Simulation summary

We ran HSEsol on the (11-20) surface of PbSnS2 (R-3m) (8.4 Å film) and found that its computed lowest direct band-gap energy E_dir is 1.790 eV.
When calcium hydride fluoride (CaHF) (F4̄3m, no. 216) is calculated with DFT (PBE), the computed lowest direct band-gap energy E_dir is 5.123 eV.
When a (100) slab of ordered Mg₀.₂Hg₀.₆Zn₀.₂Te (Imm2, no. 44) (thickness t = 9.1 Å) is calculated with HSE06 hybrid DFT, the computed lowest direct band-gap energy E_dir is 1.723 eV.
When ordered Mg₀.₅Zn₀.₅O (Pmmn, no. 59) is calculated with DFT (PBE), the computed lowest direct band-gap energy E_dir is 2.938 eV. In experiments on Mg0.5Zn0.5O (alloy, P63mc), the band gap is 4.5 eV (film).
We ran HSE06@PBE on a (110) slab of zinc blende tin carbide (F4̄3m, no. 216) (H-terminated 7.2 Å slab) and found that its computed lowest direct band-gap energy E_dir is 2.974 eV.
We ran DFT-LDA on a freestanding sheet of SnZnSSe (R3m, no. 160) (layer count 1) and found that its computed lowest direct band-gap energy E_dir is 1.948 eV.
When ordered Ge₀.₅Si₀.₅O₂ (P2₁/c, no. 14) is calculated with PW91, the computed lowest direct band-gap energy E_dir is 2.718 eV.
When PbCdTe₂ (R3̄m, no. 166) is calculated with HSE06 hybrid DFT (remark: doubtful: the gap is so narrow that the bands may be crossed or inverted), the computed lowest direct band-gap energy E_dir is 1.353 eV.